Calculated properties

DFT-PBEsol gives monoclinic Hf5ZrC4N2 [C2/m] a volume per atom of 12.0 Å³/atom.
DFT-PBEsol predicts that Zr3Te2Se [Cmcm] has a volume per atom of 21.9 Å³/atom.
DFT (r2SCAN) gives monoclinic Ga3PAs2 [Cc] a volume per atom of 21.9 Å³/atom.
DFT-PBEsol predicts that Hf6CoPt [Pm-3] has a volume per atom of 18.5 Å³/atom.
GAM gives NdSc3O8 [Cm] a volume per atom of 12.1 Å³/atom.
DFT-PBEsol predicts that hexagonal Sr2PdCuAs2 [P-6m2] has a volume per atom of 22.4 Å³/atom.
DFT (LDA) predicts that monoclinic NiF5 [C2/c] has a volume per atom of 9.5 Å³/atom.
PET-OMat-S (machine-learned potential) gives cubic YScPt2 [Fm-3m] a volume per atom of 19.8 Å³/atom.
r2SCAN+D3(BJ) gives orthorhombic Ag2BiSbO2S2 [Imma] a volume per atom of 17.1 Å³/atom.
DFT-PBEsol gives orthorhombic Ga3As2N [Cmc21] a volume per atom of 18.1 Å³/atom.
DFT (r2SCAN) gives ZrCoNiSn [F-43m] a volume per atom of 15.2 Å³/atom.
DFT-PBEsol predicts that KGaTe2 [C2/m] has a volume per atom of 30.1 Å³/atom.
EAM (force field) gives Pt5Ag4 [I4/mmm] a volume per atom of 15.3 Å³/atom.
DFT (LDA) predicts that orthorhombic Ni5Ag3 [Cmmm] has a volume per atom of 12.3 Å³/atom.
MEAM (force field) predicts that hcp Co [P63/mmc] has a volume per atom of 11.1 Å³/atom. Experiment gives Co (P63/mmc) a volume of 11.07 Å³/atom (diffraction).
DFT (r2SCAN) gives tetragonal Ti6FeCo3Zn2 [I4mm] (remark: doubtful) a volume per atom of 14.0 Å³/atom.